YSc₃B₈ (No. 191), neutral C interstitial (Cᵢ), 24-atom cell by LDA → density of states within about 0.4 eV of the Fermi level 0.296 states/eV per atom
Mg₂MoN₂Cl (No. 187), Bi on the Mo site (BiMo), 1 in 4 by PBEsol → lattice constant a 3.178 Å, lattice constant c 9.451 Å, mean distance from the doped site to its 6 nearest neighbours 2.425 Å, change in volume per atom 5.510 %
Mo₅As₄ (No. 87), neutral As monovacancy (VAs), 27-atom cell, Mo-rich by LDA (remark: doubtful: it includes the strain energy of another functional's geometry) → formation energy 2.88 eV
ordered Ta₀.₅Nb₀.₅Al₃ (No. 123) by PBE → density of states within about 0.4 eV of the Fermi level 0.172 states/eV per atom
ordered Ta₀.₅Nb₀.₅As₀.₅P₀.₅(0 1 0) surface (No. 44), 6.8 Å film by PBEsol → work function 4.71 eV
ordered Mg₀.₁₂₅Zn₀.₈₇₅O (No. 38), N on the O site (NO) (site 3 of 5), 4.17% N by PBEsol → lattice constant a 3.220 Å, lattice constant b 12.87 Å, lattice constant c 9.103 Å, mean distance from the doped site to its 4 nearest neighbours 1.947 Å, change in volume per atom 0.060 %
RhCo (R-3m), (10-10) surface, 5.3 Å film by LDA → magnetic moment 1.11 μB/atom
ordered Sn₀.₇₅Ge₀.₂₅O₂ (No. 71), Bi on the Sn site (BiSn) (site 2 of 2), 1 in 6 by LDA → lattice constant a 6.321 Å, lattice constant b 6.626 Å, lattice constant c 6.652 Å, mean distance from the doped site to its 6 nearest neighbours 2.153 Å, change in volume per atom 3.290 %
Na3As-type rubidium antimonide(0001) surface, 16.7 Å film by PET-OMAD-S (machine-learned potential) → surface energy 0.15 J/m2
ordered SnSe₁.₂₅S₀.₇₅ (No. 8), neutral S on the Sn site (SSn) (next to 1 S and 5 Se), 24-atom cell by r²SCAN → mean outward shift of the defect site's first shell of neighbours -0.051 Å, largest shift of a host atom 0.164 Å
hexagonal close-packed zinc(0001) surface, 12.3 Å film by WC (remark: doubtful: it includes the strain energy of another functional's geometry) → surface energy 0.47 J/m2 [measured: surface energy 0.575 J/m² (hcp, single crystal, (0001) face, cleavage)]
ScZr₂CN₂ (No. 156), Nb on the Zr site (NbZr) (next to 3 C and 3 N), 25% Nb by r²SCAN → density of states within about 0.4 eV of the Fermi level 0.232 states/eV per atom
ordered LiGa₀.₅Al₀.₅O₂ (No. 20) by RPBE → computed widest gap near the Fermi level 4.172 eV, computed gap between filled and empty levels 4.172 eV
ZrVF6 (I4/mmm), Ti substituting for V, 1 in 4 by PBEsol → lattice constant a 5.719 Å, lattice constant c 8.098 Å, mean distance from the doped site to its 6 nearest neighbours 2.023 Å, change in volume per atom 0.553 %
Mg₃SbBi (No. 156), under -0.8% of biaxial strain in the (0001) plane by r²SCAN+D3(BJ) → computed widest gap near the Fermi level 0.489 eV, computed gap between filled and empty levels 0.489 eV
BiGaO₃ (No. 161) by SevenNet-l3i5+D3(BJ) (machine-learned potential) → volume 12.2 Å³/atom
NaHg2, (10-10) film, about 14 Å thick, with Al for the outermost Hg by PBE (remark: doubtful) → density of states within about 0.2 eV of the Fermi level 0.444 states/eV per atom
Cu2NiSn (Pmmn) by MACE-MPA-0 (machine-learned potential) → volume 13.8 Å³/atom [measured: Cu2NiSn (Fm-3m): volume 13.26 Å³/atom (diffraction)]
ordered PdSi₀.₅Ge₀.₅(0 1 0) surface (No. 26), 12.3 Å film by PBEsol → surface energy 1.75 J/m2
K₂AgAs (No. 63) by HSE06@PBE → computed band gap 1.82 eV
W₄Re(0001) surface (No. 166), 9.1 Å film by PBE (remark: doubtful: it includes the strain energy of another functional's geometry) → surface energy 3.55 J/m2
Ni₆Ge₂P (No. 189) by PBEsol → formation energy -0.47 eV/atom
L-antimony(III) oxyfluoride, neutral Sb monovacancy (VSb), 24-atom cell by PBE+D3(BJ) → mean outward shift of the defect site's first shell of neighbours 0.273 Å, largest shift of a host atom 1.027 Å
Mo3CrN4 (P-3m1), V substituting for Cr, 1 in 4 by PBE (remark: doubtful) → net spin moment of the cell 0.454 μB, largest spin moment on one atom 0.547 μB